We ran PBEsol+DMFT on beta-Nb2N (P-31m) and found that its highest long-lived on-site d-electron moment in the paramagnetic (PM) phase is 0.052 Bohr magnetons, its highest instantaneous on-site magnetic moment of the d electrons is 1.676 Bohr magnetons and its quasiparticle mass enhancement is 1.098.
When IrGaGe (F-43m, no. 216) is calculated with SevenNet-l3i5 (machine-learned potential), the longitudinal acoustic velocity (polycrystalline average) is 3.847 km/s, the polycrystalline transverse sound velocity is 0.897 km/s and the elastic-constant Debye temperature T_D is 117.5 K.
We ran PBEsol on Hf2WB2 (P4/mbm, no. 127) and found that its lowest zone-center optical phonon frequency (negative if imaginary) is 118.6 1/cm, its 300 K lattice-scattering resistivity in the basal plane is 18.97 uOhm cm, its phonon-induced electrical resistivity in the c direction at 300 K is 8.605 uOhm cm, its dimensionless electron–phonon coupling λ_el-ph is 0.330 and its electron mean free path at 300 K is 8.831 nm.
We ran LAK on TaSi2C3 (P3m1, no. 156) (remark: doubtful: it includes the strain energy of another functional's geometry) and found that its formation energy per atom is -0.04 eV per atom.
When NiAl (P213) is calculated with MS1, the average volume per atom is 12.0 Å³/atom. Experiment gives NiAl (Pm-3m) a volume of 11.96 Å³/atom (diffraction).
We ran r²SCAN on KAgTe (P-6m2, no. 187) and found that its formation energy per atom is -0.76 eV per atom.
When TiRh2Zn (Pmmm, no. 47) is calculated with r²SCAN, the mean density of states in a window of roughly ±0.2 eV centred on E_F is 0.253 states/eV per atom, the average electron speed at the Fermi level is 2.509 10⁵ m/s, the intraband plasma frequency ω_p (isotropic average) is 2.426 eV and the orientation-averaged ρλ product is 36.48 10⁻¹⁶ Ω m².
We ran PBEsol on Cs2NaLi3F6 (C2, no. 5) and found that its effective mass of electrons is 0.52 m_0.